First-principles data

- Eu2SiN3 (space group Cmce): r2SCAN mean atomic volume 13.9 Å³/atom [experimental value: volume 13.94 Å³/atom (200 K, diffraction)]
- rocksalt MgSe: r²SCAN+U, scaled to measurement Mn²⁺ emission energy (r2SCAN+U) 1.94 eV
- Mo$_{4}$W$_{5}$(332) surface (space group I4/mmm): r2SCAN E$_{vac}$ − E$_{F}$ 4.18 eV
- C$_{5}$H$_{8}$O$_{5}$N$_{2}$ (space group P$\bar{1}$): r²SCAN+rVV10 theoretical E$_{gap}$ 4.77 eV
- As$_{3}$Cd$_{2}$PSi$_{2}$ (space group C2): HSE06 mean atomic volume 23.2 Å³/atom
- BeO$_{3}$Zn$_{2}$ (space group Imm2): r²SCAN+rVV10 mean atomic volume 9.8 Å³/atom
- Mg$_{4}$Pd$_{2}$Sr (space group P4$_{2}$/mnm): r2SCAN mean atomic volume 21.9 Å³/atom
- Ag$_{2}$CuS$_{4}$Sb (space group Pmn2$_{1}$): HSE06 theoretical E$_{gap}$ 1.04 eV